We ran HSE06@PBE on InGa3Te4 (P3m1) (-1% uniaxial strain along [1-100]) and found that its computed energy band gap is 0.6 eV.
When PbMgSeTe (R3m) is calculated with DFT (PBE), the computed energy band gap is 0.4 eV.
When Li₂OsFeN₆ (R3̄) (at 8 gigapascals) is calculated with DFT (PBE), the computed energy band gap is 0.0 eV.
When MnI₂ (manganous iodide) (C2/m) (+1.6% strain along the [010] axis, no transverse cell relaxation) is calculated with DFT (PBE), the computed energy band gap is 1.3 eV. When MnI2 (P-3m1) is measured, the band gap is 4.4 eV (film, 1 layer, scanning tunnelling microscopy and spectroscopy).
We ran HSE06@PBE on Mg2TlInI8 (Cmmm) and found that its computed energy band gap is 0.6 eV.
We ran PBE0 on BaSc₂TiO₆ (R32) (at 10 gigapascals) and found that its computed energy band gap is 4.0 eV.
We ran PBEsol+D3(BJ) on RbO₃Cl (R3m) (uniaxial [11̄00] strain of +0.8%) and found that its computed energy band gap is 5.4 eV.
We ran DFT (PBE) on 4H-metallic silver (P6₃/mmc) (sheared by +4.5% between the [0001] and [112̄0] axes) and found that its computed energy band gap is 0.0 eV. Experimentally, unstrained Ag (phase not stated) has a band gap of 0 eV (a metal, no gap).
When GeSi₄C₄Sn (P3m1) (under biaxial strain of +0.75% in the (0001) plane) is calculated with DFT (LDA), the computed energy band gap is 0.0 eV.
We ran rSCAN on TiO₂ (titanium(IV) oxide) (Pnma) and found that its computed energy band gap is 3.5 eV. Experimentally, TiO2 (anatase, I41/amd) has a band gap of 3.28 eV (commercial powder, 9 m2/g).
We ran hybrid DFT (HSE06) on Sn₂GeSi₅ (Cmm2) and found that its computed energy band gap is 0.7 eV.
We ran AM05 on HfSnO₄ (P4/mmm) and found that its computed energy band gap is 0.9 eV.